Computed values

mercury indium sulfide thiospinel (311) | r2SCAN+rVV10 | surface energy 0.63 J/m²
Y2Zr7P10 in C2/m | a learned potential, on a structure that the potential relaxed and DFT didn't | volume of the MLFF-optimized structure without DFT optimization 19.71 Å³ per atom | MLFF formation energy E$_{form}$ of the MLFF-optimised structure without DFT re-optimisation -1.449 eV/atom | energy relative to competing phases from a machine-learning potential, on a geometry optimized with the potential but not with DFT 78 meV atom⁻¹
Sb$_{4}$TeSe$_{5}$ in Cm, No. 8 | r2SCAN+rVV10 | density 5.80 g/cm3 | decomposition energy ΔE$_{d}$ (compound minus competing phases) 17 meV atom⁻¹ | E$_{coh}$ 2.95 eV/atom
AgI in I4/mmm | HSE06+D3 | V/N 28.7 Å³ per atom; vs observed: AgI (P6mm): volume = 34.45 Å³/atom (diffraction)
LuRhO$_{3}$ in Pca2$_{1}$, No. 29 | r2SCAN | density 9.34 g/cm3 | E$_{coh}$ 5.93 eV/atom
Cs6LiGa4NbS12 in C2, (110) surface | r2SCAN | surface energy 0.18 J/m²
Zn$_{2}$TaN$_{3}$ in Cmc2$_{1}$, No. 36 | r2SCAN | enthalpy of formation -0.69 eV/atom
Os$_{3}$Ga$_{2}$As$_{5}$ in I-43m, No. 217 | r2SCAN | G 112 GPa | E 278 GPa
TaNb$_{2}$C$_{2}$ (01-15) in R-3m, No. 166 | r2SCAN (remark: on (01−15), next to Nb) | r2SCAN activation energy for dissociation of adsorbed H$_{2}$O 0.28 eV | energy of dissociatively adsorbed H$_{2}$O with adjacent fragments, using the r²SCAN functional -2.37 eV | r2SCAN transition-state energy for H$_{2}$O dissociation -0.5 eV
SrZnPF in P4/nmm | r2SCAN+rVV10 | V/N 17.9 Å³ per atom; vs observed: volume = 18.31 Å³/atom (diffraction)
Y$_{6}$Al$_{2}$O in Fm-3m, No. 225 | r2SCAN | G 37 GPa | E 93 GPa
2H delafossite silver aluminate | PBEsol | enthalpy of formation -2.02 eV/atom
AgBi in Pmma, (001) surface | optB86b-vdW | electron work function 4.24 eV
MgMo$_{3}$Se$_{4}$ in P1, No. 1 | r2SCAN | G 37 GPa | E 94 GPa
MgNi$_{18}$In$_{4}$SnN$_{6}$ in C2/m, No. 12 | r2SCAN | net magnetization 0.00 μ_B/atom
W$_{2}$Ni$_{3}$Si in P6$_{3}$/mmc, No. 194 | r2SCAN | density 13.17 g/cm3 | decomposition energy ΔE$_{d}$ (compound minus competing phases) 7 meV atom⁻¹ | E$_{coh}$ 6.06 eV/atom | density of states at the Fermi level 0.66 per eV per atom
MgZrS$_{3}$ in R-3, No. 148 | r2SCAN+rVV10 | shallow-donor binding energy in the hydrogenic effective-mass approximation 55.8 meV | effective Bohr radius of a hydrogenic donor 5.5 Å | total (electronic + ionic) dielectric constant ε$_{0}$ for screening of a point charge 22.5
Cs2LiSiSe in P-42m | r2SCAN+rVV10 | density 3.83 g/cm3 | decomposition energy ΔE$_{d}$ (compound minus competing phases) 58 meV atom⁻¹ | E$_{coh}$ 3.00 eV/atom
Ni2Pd4GaSi5 in Pmc21, neutral Ga vacancy, Ga-rich | r2SCAN | E$_{f}$ 1.48 eV
Li$_{3}$Ta$_{5}$V$_{3}$Fe$_{3}$Co$_{5}$Si$_{8}$ in R3m, No. 160 | r2SCAN | G 122 GPa | E 304 GPa
Os$_{2}$GaAl$_{3}$ in C2, No. 5 | HSE06 | theoretical direct gap E$_{g}$^dir 1.55 eV | theoretical band gap in the presence of spin-orbit coupling 0.95 eV
Nb$_{6}$O (101) in C2/m, No. 12 | PBEsol | surface energy 2.61 J/m²
Cs2AgBiBr6 in Fm-3m | HSE06 | theoretical band gap 2.07 eV; vs observed: band gap = 1.87 eV (cubic double perovskite, 300 K, optical absorption)
Sc$_{2}$GeTe (010) in Cmcm, No. 63 | r2SCAN | electron work function 3.66 eV